crystal  symmetry  system  functional  remark  result  experimental value
monoclinic FeC2N2S2  C2/m, no. 12  +0.75% uniaxial strain along [100]  HSE06  not the ground state  largest spin moment on one atom 3.475 μB  unstrained FeC2N2S2 (C2/m): ordered moment = 4.95 μB (for Fe, 10 K, neutron powder diffraction)
tetragonal MoPt2Al  P4/mmm, no. 123  -  r2SCAN  -  density 14.47 g/cm³; mean distance to the nearest neighbour 2.688 Å; lattice constant a 2.772 Å; lattice constant c 7.661 Å; mean distance from the Pt site to its 12 nearest neighbours 2.752 Å  -
hexagonal LuC8  P6/mmm, no. 191  -  optB86b-vdW  -  density of states within about 0.2 eV of the Fermi level 0.192 states/eV per atom  -
orthorhombic boron nitride  Fmm2, no. 42  +1.5% shear strain between [100] and [010]  r2SCAN+rVV10  -  energy relative to the unstrained cell 0.075 meV/atom; shear stress 0.180 GPa  -
C15 TaCo2  Fd-3m, no. 227  -  r2SCAN  -  lattice constant a 6.754 Å; density 12.88 g/cm³; mean distance to the nearest neighbour 2.525 Å  a = 6.732 Å (MgCu2 type (C15)); TaCo2 (α, MgZn2 type, P63/mmc): density = 12.73 g/cm³ (X-ray density, X-ray diffraction)
trigonal SrPb2S3  P-3m1, no. 164  -  r2SCAN  without LO-TO splitting  highest zone-center phonon 248 cm⁻¹  -
monoclinic Sc6In3P2N  C2/m, no. 12  -  LDA  doubtful: it includes the strain energy of another functional's geometry  formation energy -1.1 eV per atom  -
ScCuAl2  P4/mmm  -  revTPSS  -  formation energy -0.3 eV per atom  -